Relaxed structures from a DFT study of Si on N's site in InN (P63mc)

They can include metastable forms and reference structures, such as a clean host or a free molecule. Learned potentials proposed many of the starting structures, and made any amorphous part.

A periodic cell (In36N35Si, charge +3), relaxed in r2SCAN with forces of up to 0.15 eV/Å left:
72
Lattice="10.6423 0 0 5.3212 9.2165 0 0 0 11.4437" pbc="T T T"
In 8.89 5.162 0.03
In 7.129 8.196 0.006
N 8.974 1.038 0.121
Si 8.568 0.757 1.823
N 14.018 8.23 1.972
N 7.194 1.83 2.063
N 3.727 2.125 2.117
N 5.429 5.154 2.116
N 12.512 5.165 2.148
N 10.582 8.163 2.121
N 8.965 5.049 2.183
N 7.065 8.309 2.171
In 1.9 1.213 2.682
In 5.362 0.957 2.839
In 7.181 4.022 2.79
In 10.813 3.99 2.776
In 3.643 4.161 2.824
In 8.826 7.145 2.832
In 5.278 7.233 2.755
In 12.346 7.173 2.83
In 9.931 1.245 3.803
N 7.107 4.088 4.946
N 5.281 7.208 4.927
N 5.317 1.029 4.994
N 1.595 1.092 4.961
N 3.559 4.12 4.979
N 10.659 4.099 5.023
N 8.83 7.193 4.985
N 12.399 7.226 4.992
In 3.542 2.076 5.629
In 5.345 5.141 5.631
In 8.869 5.141 5.648
In 12.445 5.176 5.644
In 7.061 8.229 5.633
N 9.019 1.126 5.727
In 7.042 2.1 5.713
In 10.6 8.198 5.692
In 14.176 8.116 5.763
In 10.908 2.337 6.2
N 3.523 2.056 7.796
N 5.327 5.122 7.8
N 8.853 5.135 7.826
N 12.415 5.113 7.81
N 7.083 8.203 7.805
N 10.61 8.192 7.843
N 7.035 2.087 7.918
N 14.184 8.126 7.958
In 8.844 1.016 8.075
N 10.68 2.097 8.345
In 5.282 1.012 8.51
In 3.55 4.109 8.502
In 7.091 4.141 8.541
In 5.367 7.136 8.528
In 12.354 7.148 8.519
In 8.84 7.174 8.536
In 1.894 0.948 8.617
In 10.627 4.288 8.642
N 5.343 1.012 10.669
N 3.587 4.127 10.676
N 7.149 4.132 10.711
N 5.398 7.164 10.692
N 8.87 7.176 10.712
N 12.38 7.164 10.666
N 1.875 1.019 10.773
N 10.675 4.195 10.782
In 10.735 2.111 11.033
In 14.208 8.052 11.206
In 7.04 2.112 11.276
In 3.633 2.105 11.398
In 5.36 5.125 11.396
In 12.487 5.152 11.439
In 10.637 8.196 11.401

A periodic cell (In36N35Si, charge +4, atomic moments summing to 0.6 μB), relaxed in r2SCAN with forces of up to 0.14 eV/Å left:
72
Lattice="10.6423 0 0 5.3212 9.2165 0 0 0 11.4437" pbc="T T T"
In 8.871 5.158 0
N 8.92 1.022 0.052
Si 8.563 0.784 1.755
N 14.054 8.287 2.031
N 7.211 1.842 2.077
N 3.674 2.091 2.131
N 5.377 5.127 2.117
N 12.478 5.158 2.148
N 7.077 8.205 2.147
N 10.596 8.168 2.119
N 8.909 5.075 2.158
In 2.074 0.956 2.825
In 5.389 0.959 2.844
In 7.143 4.044 2.801
In 3.601 4.136 2.841
In 8.856 7.127 2.841
In 5.282 7.194 2.782
In 12.365 7.196 2.838
In 10.732 4.194 2.875
In 10.002 1.494 3.687
N 5.307 7.193 4.935
N 5.337 1.036 4.99
N 1.655 1.081 4.988
N 3.559 4.122 4.989
N 7.114 4.105 4.95
N 8.851 7.197 4.991
N 12.417 7.229 4.987
N 10.668 4.124 5.092
N 9.056 1.15 5.575
In 5.342 5.139 5.646
In 3.583 2.092 5.662
In 7.072 2.107 5.681
In 8.855 5.156 5.696
In 12.474 5.199 5.689
In 7.07 8.2 5.668
In 10.623 8.205 5.699
In 14.204 8.16 5.688
In 10.916 2.305 6.201
N 3.53 2.057 7.816
N 5.319 5.116 7.812
N 12.425 5.123 7.843
N 7.085 8.191 7.826
N 10.621 8.194 7.848
N 7.047 2.085 7.886
N 8.845 5.139 7.855
N 14.191 8.137 7.893
In 8.836 1.008 8.056
N 10.674 2.083 8.344
In 5.296 1.013 8.509
In 3.551 4.107 8.529
In 7.08 4.136 8.54
In 5.35 7.136 8.52
In 8.853 7.179 8.544
In 12.378 7.168 8.522
In 1.914 0.934 8.619
In 10.629 4.3 8.63
N 5.313 1.013 10.674
N 3.564 4.111 10.702
N 7.125 4.133 10.711
N 5.38 7.154 10.689
N 8.872 7.175 10.713
N 12.38 7.152 10.68
N 1.836 1.006 10.784
N 10.649 4.164 10.78
In 10.669 2.072 10.882
In 14.202 8.03 11.225
In 7.001 2.119 11.258
In 3.592 2.088 11.402
In 5.335 5.119 11.398
In 12.455 5.128 11.428
In 7.119 8.175 11.424
In 10.634 8.193 11.397

A periodic cell (In70N69Si, charge +4, atomic moments summing to 0.6 μB), relaxed in r2SCAN with forces of up to 0.12 eV/Å left:
140
Lattice="10.6423 6.1444 -5.7219 3.5474 12.2887 5.7219 12.4161 -3.0722 5.7219" pbc="T T T"
N 8.853 5.11 -3.619
N 12.439 5.106 -3.62
In 10.646 4.064 -3.057
In 8.935 7.191 -3.097
In 12.36 7.183 -3.086
In 7.082 4.094 -2.894
Si 10.638 6.241 -1.169
N 10.64 4.535 -0.773
N 1.768 1.026 -0.674
N 7.025 4.056 -0.719
N 14.253 4.064 -0.707
N 17.759 4.095 -0.693
N 9.158 7.049 -0.691
N 12.122 7.052 -0.703
N 15.908 7.154 -0.69
N 14.156 10.212 -0.691
N 10.644 10.32 -0.744
N 12.42 13.328 -0.701
N 17.719 10.227 -0.641
In 7.051 2.009 0.009
In 10.642 1.98 0.014
In 14.229 2.015 0.009
In 3.556 2.058 -0.035
In 5.27 5.113 0.006
In 16.014 5.11 0.015
In 19.504 5.142 -0.03
In 7.092 8.205 0
In 14.198 8.207 0.017
In 17.707 8.181 0.023
In 8.85 11.321 -0.001
In 12.434 11.318 0.006
In 15.947 11.253 0.024
In 14.205 14.317 -0.03
In 8.638 4.989 0.201
In 12.639 5 0.205
In 10.644 8.512 0.274
N 10.628 2.091 2.147
N 7.128 8.163 2.14
N 5.316 -1.026 2.181
N 7.059 2.047 2.175
N 17.735 2.048 2.162
N 3.504 2.052 2.166
N 14.188 2.06 2.173
N 1.757 5.1 2.168
N 5.31 5.105 2.172
N 15.989 5.115 2.181
N 19.556 5.127 2.168
N 14.163 8.175 2.158
N 17.726 8.177 2.185
N 21.286 8.177 2.171
N 15.949 11.25 2.186
N 8.885 11.261 2.161
N 12.409 11.261 2.172
N 19.508 11.25 2.191
N 10.642 14.338 2.167
N 14.194 14.307 2.166
N 17.734 14.33 2.183
N 8.839 5.102 2.28
N 12.443 5.113 2.285
N 10.644 8.225 2.331
In 12.416 1.043 2.841
In 15.963 1.021 2.848
In 23.05 7.153 2.812
In 7.114 10.229 2.839
In 8.862 13.315 2.848
In 12.403 13.313 2.85
In 17.748 16.373 2.842
In 5.292 1.005 2.861
In 8.845 1.043 2.865
In 3.531 4.104 2.863
In 7.036 4.065 2.94
In 10.642 4.099 2.928
In 14.252 4.073 2.936
In 17.765 4.081 2.853
In 5.332 7.155 2.861
In 8.857 7.166 2.938
In 12.432 7.174 2.948
In 15.958 7.161 2.878
In 19.507 7.181 2.863
In 14.178 10.237 2.877
In 17.733 10.233 2.868
In 21.29 10.245 2.864
In 15.977 13.296 2.857
In 19.516 13.304 2.862
In 10.642 10.313 2.969
N 8.846 1.043 5.03
N 15.941 1.024 5.019
N 12.398 1.052 5.022
N 17.792 4.081 5.022
N 5.331 7.141 5.026
N 19.541 7.146 5.031
N 15.97 7.167 5.041
N 3.557 10.222 5.026
N 7.118 10.208 5.003
N 14.192 10.246 5.042
N 17.74 10.238 5.039
N 21.287 10.261 5.027
N 8.849 13.291 5.022
N 15.964 13.347 5.034
N 19.526 13.305 5.031
N 23.049 13.307 5.015
N 12.415 13.353 5.027
N 10.652 -2.038 5.063
N 10.648 4.104 5.068
N 14.222 4.098 5.078
N 8.877 7.161 5.077
N 12.43 7.175 5.087
N 10.657 10.267 5.105
In 12.42 -0.99 5.632
In 5.347 11.234 5.639
In 24.824 14.311 5.641
In 10.616 2.06 5.729
In 14.185 2.051 5.723
In 12.433 5.121 5.749
In 16 5.126 5.736
In 7.092 8.177 5.74
In 17.743 8.19 5.727
In 8.852 11.256 5.739
In 15.969 11.261 5.725
In 19.513 11.267 5.721
In 23.06 11.273 5.715
In 21.292 14.334 5.71
In 8.86 5.113 5.755
In 10.648 8.2 5.754
In 14.208 8.202 5.758
In 12.438 11.28 5.756
N 12.42 5.113 7.904
N 15.979 5.101 7.897
N 10.639 8.198 7.911
N 14.198 8.2 7.926
N 17.75 8.184 7.899
N 12.426 11.287 7.919
N 15.962 11.282 7.901
N 19.506 11.264 7.895
In 14.189 4.098 8.576
In 12.41 7.165 8.572
In 15.971 7.154 8.573
In 10.646 10.243 8.578
In 17.736 10.239 8.564
In 14.194 10.25 8.583

A periodic cell (In70N69Si, charge +3), relaxed in r2SCAN:
140
Lattice="10.6423 6.1444 -5.7219 3.5474 12.2887 5.7219 12.4161 -3.0722 5.7219" pbc="T T T"
N 8.64 5.167 -3.752
N 12.347 5.232 -3.538
In 7.005 4.062 -2.857
In 10.558 4.188 -2.907
In 12.518 7.301 -2.891
In 9.677 7.572 -2.12
N 17.671 4.055 -0.769
N 1.802 1.034 -0.7
N 7.121 4.125 -0.702
N 14.149 4.11 -0.697
N 10.608 4.153 -0.743
N 12.406 7.218 -0.69
N 15.988 7.163 -0.682
N 10.695 10.219 -0.677
N 14.215 10.246 -0.68
N 12.433 13.328 -0.683
In 19.34 5.216 -0.225
N 9.034 7.255 -0.186
In 3.6 2.071 -0.02
In 7.101 2.069 -0.013
In 10.657 2.092 -0.038
In 14.189 2.054 -0.022
N 21.295 4.091 0.017
In 5.338 5.124 0.007
In 15.927 5.112 -0.012
In 12.392 5.152 -0.013
In 14.239 8.208 0.019
In 17.742 8.212 0.013
In 8.889 11.227 -0.01
In 12.466 11.296 0.023
In 15.982 11.266 0.039
In 14.219 14.318 0.01
In 8.868 5.107 0.094
In 7.095 8.191 0.084
In 10.868 8.333 0.379
Si 20.82 3.811 1.692
N 19.468 4.887 1.986
N 14.182 2.047 2.149
N 17.687 2.012 2.133
N 3.648 2.091 2.15
N 10.67 2.074 2.136
N 5.274 -1.008 2.178
N 7.108 2.066 2.153
N 5.364 5.137 2.167
N 8.882 5.104 2.241
N 12.418 5.139 2.159
N 15.965 5.11 2.156
N 1.862 5.164 2.151
N 17.809 8.123 2.178
N 21.358 8.066 2.181
N 7.096 8.202 2.235
N 14.225 8.196 2.193
N 8.89 11.248 2.163
N 19.531 11.226 2.17
N 12.445 11.282 2.196
N 15.974 11.263 2.211
N 10.64 14.328 2.156
N 14.173 14.418 2.177
N 17.718 14.361 2.173
N 10.726 8.236 2.462
In 12.42 1.04 2.839
In 15.932 1.001 2.839
In 8.891 1.092 2.813
In 14.186 4.091 2.835
In 19.563 7.04 2.822
In 23.224 7.163 2.845
In 8.865 13.301 2.836
In 19.485 13.29 2.838
In 5.371 1.023 2.873
In 17.677 4.026 2.863
In 3.611 4.125 2.875
In 7.101 4.097 2.897
In 10.668 4.101 2.888
In 15.999 7.149 2.862
In 5.335 7.162 2.894
In 8.88 7.169 2.872
In 7.119 10.248 2.887
In 14.203 10.241 2.908
In 17.761 10.206 2.853
In 21.287 10.17 2.858
In 12.422 13.34 2.864
In 15.951 13.337 2.856
In 17.684 16.409 2.86
In 12.507 7.136 2.967
In 10.665 10.329 2.97
N 22.993 13.262 4.947
N 12.448 1.031 5.023
N 15.991 1.032 5.008
N 8.89 1.092 4.987
N 14.219 4.097 5.003
N 17.785 4.093 5.018
N 19.552 7.105 4.982
N 8.869 7.157 5.044
N 15.997 7.156 5.037
N 3.625 10.21 4.983
N 17.752 10.22 5.022
N 21.283 10.194 5.021
N 8.892 13.322 5.004
N 12.43 13.335 5.038
N 15.959 13.323 5.024
N 19.492 13.296 5.007
N 7.101 4.098 5.06
N 10.668 4.077 5.051
N 12.458 7.144 5.12
N 5.337 7.157 5.059
N 14.196 10.235 5.11
N 7.098 10.256 5.053
N 10.65 10.277 5.122
In 24.834 14.125 5.483
In 10.677 2.043 5.734
In 14.241 2.069 5.705
In 8.889 5.113 5.723
In 12.445 5.081 5.738
In 15.993 5.103 5.706
In 7.109 8.2 5.724
In 10.645 8.187 5.682
In 14.233 8.164 5.738
In 17.788 8.173 5.685
In 23.041 11.227 5.709
In 5.339 11.284 5.732
In 8.854 11.295 5.741
In 12.42 11.305 5.74
In 16.004 11.28 5.688
In 19.522 11.252 5.699
In 21.257 14.313 5.692
In 12.557 -0.951 5.77
N 10.612 8.168 7.849
N 12.415 5.057 7.895
N 15.992 5.105 7.872
N 17.779 8.192 7.859
N 15.975 11.265 7.908
N 19.51 11.251 7.871
N 14.198 8.153 7.968
N 12.395 11.279 7.97
In 14.191 10.231 8.318
In 12.351 7.113 8.508
In 16.041 7.138 8.531
In 10.573 10.2 8.512
In 14.22 4.12 8.593
In 17.759 10.224 8.561

A periodic cell (In70N69Si, charge +3), relaxed in r2SCAN:
140
Lattice="10.6423 6.1444 -5.7219 3.5474 12.2887 5.7219 12.4161 -3.0722 5.7219" pbc="T T T"
N 8.654 5.199 -3.759
N 12.362 5.232 -3.525
In 7.015 4.079 -2.87
In 10.563 4.202 -2.902
In 12.604 7.244 -2.743
In 9.862 7.742 -2.36
N 17.622 4.038 -0.783
N 1.784 1.022 -0.696
N 7.126 4.138 -0.715
N 14.146 4.094 -0.692
N 10.623 4.151 -0.743
N 16.004 7.167 -0.674
N 14.231 10.254 -0.651
N 12.442 13.329 -0.674
N 12.5 7.191 -0.566
N 10.708 10.276 -0.575
N 9.077 7.276 -0.454
In 19.274 5.215 -0.249
N 21.184 4.036 -0.103
In 14.189 2.048 -0.014
In 3.568 2.069 0.007
In 7.092 2.089 -0.011
In 10.644 2.098 -0.035
In 5.339 5.122 0.004
In 12.402 5.122 0.034
In 15.908 5.114 -0.006
In 8.884 5.162 0.018
In 7.149 8.167 0.016
In 17.752 8.227 0.012
In 8.87 11.232 0.032
In 16.002 11.28 0.046
In 14.232 14.319 0.015
In 14.284 8.226 0.085
In 12.498 11.308 0.083
In 10.85 8.294 0.318
Si 20.832 3.841 1.64
N 19.456 4.891 1.952
N 17.681 2.007 2.128
N 10.656 2.083 2.137
N 5.261 -0.997 2.171
N 14.186 2.045 2.158
N 3.632 2.096 2.173
N 7.106 2.082 2.154
N 5.361 5.137 2.165
N 8.887 5.133 2.18
N 12.422 5.122 2.198
N 15.962 5.108 2.162
N 1.866 5.157 2.171
N 17.815 8.13 2.181
N 21.358 8.077 2.193
N 7.124 8.19 2.18
N 19.524 11.228 2.182
N 8.882 11.256 2.196
N 12.464 11.291 2.248
N 15.983 11.269 2.222
N 10.64 14.334 2.162
N 14.179 14.426 2.183
N 17.717 14.357 2.183
N 14.246 8.209 2.251
N 10.719 8.227 2.415
In 8.883 1.092 2.809
In 12.41 1.069 2.823
In 19.565 7.034 2.818
In 19.482 13.29 2.848
In 5.379 1.032 2.879
In 15.932 0.996 2.853
In 17.682 4.023 2.852
In 3.621 4.127 2.905
In 7.118 4.118 2.877
In 10.647 4.113 2.885
In 14.194 4.086 2.863
In 16.015 7.141 2.878
In 5.36 7.167 2.879
In 8.887 7.17 2.887
In 7.121 10.225 2.886
In 17.758 10.204 2.877
In 21.277 10.182 2.868
In 8.869 13.31 2.859
In 15.949 13.338 2.877
In 12.424 13.357 2.877
In 17.689 16.4 2.87
In 12.501 7.14 2.95
In 23.221 7.298 2.975
In 10.667 10.313 2.95
In 14.222 10.251 2.951
N 22.963 13.23 4.943
N 12.429 1.02 5.028
N 15.983 1.024 5.021
N 8.887 1.089 4.983
N 7.112 4.111 5.046
N 14.222 4.074 5.028
N 17.797 4.088 5.007
N 16.002 7.138 5.047
N 19.556 7.107 4.977
N 5.349 7.166 5.048
N 8.869 7.16 5.05
N 3.617 10.212 4.988
N 21.273 10.186 5.028
N 8.872 13.336 5.025
N 12.416 13.347 5.047
N 19.481 13.285 5.011
N 10.657 4.072 5.052
N 12.448 7.134 5.108
N 17.741 10.212 5.05
N 7.088 10.253 5.052
N 10.637 10.27 5.108
N 15.95 13.313 5.051
N 14.194 10.233 5.16
In 12.401 -1.042 5.406
In 24.803 14.082 5.481
In 10.666 2.039 5.744
In 14.23 2.042 5.726
In 8.891 5.118 5.738
In 12.442 5.071 5.733
In 16.007 5.085 5.714
In 14.231 8.139 5.727
In 7.112 8.201 5.739
In 10.648 8.185 5.684
In 17.791 8.152 5.689
In 19.521 11.248 5.706
In 23.035 11.205 5.716
In 5.333 11.277 5.749
In 8.847 11.298 5.732
In 12.398 11.312 5.726
In 16.002 11.275 5.729
In 21.245 14.305 5.689
N 10.607 8.163 7.849
N 12.417 5.041 7.894
N 16.007 5.105 7.878
N 17.783 8.175 7.86
N 19.514 11.25 7.876
N 14.189 8.128 7.952
N 12.366 11.285 7.952
N 15.959 11.253 7.988
In 14.143 10.206 8.273
In 12.343 7.1 8.504
In 16.037 7.138 8.536
In 10.552 10.198 8.502
In 17.782 10.201 8.544
In 14.236 4.133 8.6

A periodic cell (In70N69Si, charge +4, atomic moments summing to 0.7 μB), relaxed in r2SCAN:
140
Lattice="10.6423 6.1444 -5.7219 3.5474 12.2887 5.7219 12.4161 -3.0722 5.7219" pbc="T T T"
N 8.689 5.226 -3.748
N 12.367 5.181 -3.55
In 7.023 4.085 -2.868
In 10.579 4.167 -2.899
In 12.655 7.144 -2.761
In 9.863 7.734 -2.336
N 17.634 4.051 -0.768
N 1.786 1.013 -0.701
N 7.12 4.136 -0.719
N 10.616 4.146 -0.746
N 14.142 4.101 -0.696
N 15.979 7.17 -0.685
N 14.214 10.25 -0.663
N 12.43 13.319 -0.685
N 12.45 7.195 -0.61
N 10.688 10.257 -0.604
N 9.04 7.263 -0.478
In 19.281 5.235 -0.255
N 21.199 4.038 -0.138
In 14.186 2.05 -0.019
In 3.568 2.07 -0.012
In 7.089 2.085 -0.019
In 10.638 2.092 -0.036
In 5.333 5.122 -0.001
In 12.39 5.118 0.03
In 15.904 5.12 -0.008
In 8.874 5.151 0.019
In 7.128 8.174 0.019
In 17.727 8.232 0.008
In 8.857 11.239 0.031
In 15.989 11.273 0.039
In 14.225 14.3 0.007
In 14.254 8.225 0.069
In 12.482 11.299 0.071
In 10.811 8.289 0.324
Si 20.825 3.819 1.578
N 19.529 4.9 1.98
N 17.7 2.021 2.126
N 7.096 2.083 2.146
N 10.651 2.09 2.135
N 5.259 -0.998 2.171
N 3.605 2.091 2.159
N 14.192 2.052 2.151
N 1.841 5.143 2.161
N 5.345 5.13 2.159
N 8.88 5.135 2.177
N 12.424 5.129 2.188
N 15.979 5.111 2.159
N 17.794 8.134 2.176
N 21.318 8.115 2.173
N 7.117 8.188 2.177
N 14.225 8.203 2.231
N 19.505 11.232 2.177
N 8.883 11.26 2.19
N 12.448 11.283 2.233
N 15.968 11.262 2.213
N 10.646 14.345 2.159
N 17.709 14.341 2.177
N 14.172 14.406 2.175
N 10.703 8.223 2.411
In 15.941 1.008 2.845
In 8.877 1.1 2.803
In 12.411 1.084 2.811
In 19.548 7.072 2.825
In 19.478 13.289 2.846
In 5.375 1.034 2.87
In 17.7 4.032 2.853
In 3.603 4.125 2.898
In 7.108 4.119 2.872
In 10.645 4.121 2.878
In 14.199 4.092 2.853
In 15.996 7.146 2.875
In 5.352 7.161 2.872
In 8.874 7.167 2.897
In 7.123 10.223 2.879
In 14.208 10.246 2.942
In 17.742 10.209 2.877
In 21.262 10.213 2.865
In 8.873 13.315 2.854
In 12.418 13.344 2.876
In 15.943 13.324 2.877
In 17.705 16.372 2.865
In 12.487 7.143 2.955
In 23.16 7.372 2.963
In 10.661 10.309 2.956
N 12.417 1.032 5.021
N 15.976 1.027 5.015
N 8.872 1.102 4.981
N 7.101 4.11 5.038
N 10.65 4.085 5.043
N 14.213 4.078 5.019
N 17.789 4.09 5.003
N 15.99 7.144 5.045
N 19.546 7.112 4.978
N 5.342 7.157 5.039
N 3.623 10.195 4.979
N 7.094 10.245 5.044
N 21.268 10.191 5.026
N 22.971 13.236 4.952
N 8.87 13.333 5.021
N 12.412 13.34 5.045
N 19.483 13.293 5.01
N 12.442 7.141 5.11
N 8.866 7.16 5.056
N 14.19 10.234 5.147
N 17.734 10.22 5.052
N 10.637 10.269 5.11
N 15.948 13.312 5.051
In 12.417 -1.029 5.356
In 24.821 14.068 5.461
In 14.222 2.047 5.713
In 10.653 2.056 5.726
In 8.878 5.117 5.732
In 12.436 5.077 5.728
In 15.997 5.088 5.702
In 14.222 8.148 5.732
In 7.102 8.194 5.732
In 10.643 8.188 5.693
In 17.777 8.159 5.685
In 23.033 11.205 5.714
In 5.337 11.262 5.724
In 8.847 11.295 5.729
In 12.399 11.307 5.732
In 15.991 11.275 5.734
In 19.515 11.255 5.704
In 21.247 14.309 5.687
N 12.412 5.047 7.891
N 15.999 5.096 7.867
N 10.605 8.167 7.859
N 17.783 8.173 7.857
N 19.519 11.26 7.875
N 14.19 8.132 7.961
N 12.368 11.287 7.96
N 15.959 11.258 8.005
In 14.142 10.208 8.288
In 12.343 7.103 8.506
In 16.038 7.13 8.523
In 10.554 10.203 8.508
In 17.791 10.2 8.532
In 14.229 4.131 8.591

A periodic cell (In36N35Si, charge +4, net moment 1 μB), relaxed in HSE06 with forces of up to 0.13 eV/Å left:
72
Lattice="10.6423 0 0 5.3212 9.2165 0 0 0 11.4437" pbc="T T T"
N 8.887 0.99 0.006
Si 8.527 0.744 1.696
N 14.043 8.259 2.003
N 7.209 1.834 2.06
N 3.643 2.081 2.133
N 5.367 5.128 2.125
N 7.067 8.218 2.149
N 10.592 8.169 2.126
N 8.9 5.08 2.16
N 12.452 5.134 2.152
In 5.377 0.965 2.837
In 3.588 4.129 2.845
In 7.135 4.067 2.813
In 8.847 7.134 2.837
In 5.293 7.193 2.796
In 12.355 7.181 2.833
In 2.082 0.939 2.906
In 10.709 4.22 2.934
In 9.89 1.515 3.628
N 5.321 7.202 4.944
N 5.351 1.045 4.982
N 1.73 1.082 5.028
N 3.571 4.129 4.993
N 7.125 4.111 4.957
N 8.858 7.206 4.986
N 12.435 7.24 4.981
N 10.689 4.181 5.121
N 9.052 1.152 5.549
In 3.615 2.104 5.693
In 7.068 2.114 5.691
In 5.349 5.144 5.656
In 8.859 5.174 5.71
In 12.499 5.216 5.708
In 7.087 8.203 5.691
In 10.635 8.212 5.688
In 14.215 8.162 5.695
In 10.922 2.301 6.113
N 3.559 2.067 7.841
N 5.33 5.122 7.818
N 7.101 8.196 7.839
N 10.631 8.198 7.841
N 7.063 2.086 7.885
N 8.857 5.148 7.862
N 12.446 5.136 7.857
N 14.202 8.152 7.891
In 8.862 1.025 8.036
N 10.7 2.098 8.256
In 5.312 1.011 8.524
In 3.567 4.114 8.548
In 7.095 4.141 8.538
In 5.362 7.144 8.52
In 12.386 7.177 8.525
In 1.907 0.958 8.592
In 10.648 4.278 8.604
In 8.868 7.184 8.556
N 5.296 1.006 10.687
N 3.556 4.101 10.72
N 7.118 4.13 10.709
N 5.381 7.137 10.687
N 12.364 7.129 10.682
N 8.865 7.168 10.725
N 1.81 1 10.758
N 10.634 4.135 10.761
In 10.653 2.054 10.904
In 14.197 7.986 11.221
In 6.978 2.125 11.264
In 3.562 2.07 11.402
In 5.331 5.108 11.4
In 8.87 5.143 11.442
In 12.431 5.104 11.43
In 7.109 8.178 11.423
In 10.629 8.186 11.404

A periodic cell (In36N35Si, charge +3), relaxed in HSE06 with forces of up to 0.13 eV/Å left:
72
Lattice="10.6423 0 0 5.3212 9.2165 0 0 0 11.4437" pbc="T T T"
In 8.875 5.147 0.009
N 8.91 0.98 0.085
Si 8.493 0.669 1.769
N 13.972 8.144 1.932
N 7.149 1.798 2.035
N 3.645 2.087 2.131
N 5.379 5.133 2.126
N 12.456 5.119 2.145
N 10.556 8.151 2.129
N 8.91 5.059 2.165
N 7.036 8.257 2.159
In 5.339 0.95 2.842
In 7.14 4.042 2.8
In 3.595 4.133 2.837
In 8.808 7.124 2.838
In 12.312 7.138 2.833
In 5.251 7.215 2.775
In 1.985 1.042 2.876
In 10.747 4.079 2.878
In 9.809 1.462 3.609
N 5.32 7.221 4.935
N 5.362 1.046 4.992
N 1.787 1.084 5.039
N 3.584 4.136 4.993
N 7.133 4.113 4.953
N 8.852 7.203 4.99
N 12.435 7.251 4.984
N 10.707 4.213 5.084
N 9.059 1.172 5.591
In 5.362 5.159 5.642
In 3.628 2.105 5.7
In 7.072 2.121 5.7
In 8.885 5.168 5.698
In 12.501 5.223 5.701
In 7.094 8.224 5.684
In 10.627 8.211 5.684
In 14.214 8.178 5.694
In 10.963 2.329 6.039
N 5.344 5.132 7.809
N 7.105 8.22 7.845
N 10.625 8.203 7.835
N 3.565 2.073 7.854
N 7.074 2.087 7.897
N 8.875 5.145 7.864
N 12.45 5.136 7.856
N 14.205 8.167 7.896
In 8.908 1.056 8.008
N 10.735 2.123 8.15
In 5.317 1.014 8.524
In 3.576 4.124 8.541
In 7.106 4.144 8.539
In 5.369 7.156 8.513
In 12.381 7.18 8.505
In 1.878 0.995 8.609
In 10.66 4.24 8.616
In 8.864 7.186 8.555
N 5.308 1.002 10.682
N 3.567 4.11 10.713
N 7.127 4.121 10.709
N 5.388 7.139 10.677
N 12.35 7.132 10.651
N 8.857 7.172 10.727
N 1.807 1.023 10.779
N 10.644 4.131 10.774
In 10.684 2.081 11.171
In 14.19 7.985 11.197
In 7.003 2.109 11.276
In 3.585 2.078 11.408
In 5.345 5.111 11.403
In 12.445 5.121 11.431
In 7.106 8.191 11.437
In 10.628 8.184 11.409

A periodic cell (In36N35Si, charge +2, net moment 1 μB), relaxed in HSE06 with forces of up to 0.26 eV/Å left:
72
Lattice="10.6423 0 0 5.3212 9.2165 0 0 0 11.4437" pbc="T T T"
N 7.137 8.128 2.026
N 14.155 8.178 2.037
N 3.49 2.044 2.135
N 7.101 2.059 2.129
N 5.301 5.099 2.13
N 8.863 5.129 2.129
N 12.392 5.124 2.136
N 10.642 8.217 2.13
In 1.712 0.973 2.586
In 8.912 1.033 2.582
In 5.318 7.169 2.619
In 10.618 4.042 2.718
In 5.304 1.029 2.805
In 3.51 4.103 2.802
In 7.102 4.116 2.794
In 8.884 7.171 2.786
In 12.403 7.181 2.783
Si 10.677 0.186 4.407
N 10.64 4.169 4.908
N 5.326 7.676 4.867
N 9.15 0.95 4.984
N 5.319 1.052 4.977
N 3.527 4.113 4.974
N 7.111 4.118 4.966
N 8.898 7.187 4.964
N 12.394 7.193 4.959
N 1.528 0.951 5.053
In 3.54 2.068 5.68
In 7.1 2.072 5.665
In 5.319 5.051 5.677
In 8.876 5.16 5.666
In 12.406 5.165 5.666
In 10.646 8.218 5.684
In 10.644 2.366 5.945
In 7.27 8.118 5.882
In 14.03 8.131 5.858
N 3.523 2.059 7.826
N 7.103 2.061 7.811
N 5.312 5.148 7.803
N 8.867 5.142 7.825
N 12.404 5.145 7.826
N 10.639 8.221 7.835
N 14.17 8.209 7.948
N 10.635 2.114 8.006
N 7.107 8.202 7.969
In 5.314 1.044 8.529
In 3.525 4.117 8.525
In 7.099 4.118 8.522
In 1.774 1.055 8.604
In 8.846 1.058 8.592
In 10.634 4.192 8.619
In 5.312 7.162 8.573
In 8.911 7.165 8.582
In 12.37 7.17 8.579
N 5.311 1.053 10.699
N 3.535 4.117 10.692
N 7.091 4.122 10.687
N 10.636 4.159 10.745
N 5.315 7.165 10.717
N 8.899 7.18 10.713
N 12.391 7.185 10.716
N 1.743 1.062 10.774
N 8.867 1.065 10.751
In 7.114 8.184 11.32
In 14.171 8.2 11.322
In 3.548 2.081 11.38
In 7.071 2.087 11.376
In 10.621 2.132 11.43
In 5.313 5.115 11.38
In 8.848 5.152 11.413
In 12.424 5.152 11.413
In 10.642 8.227 11.407
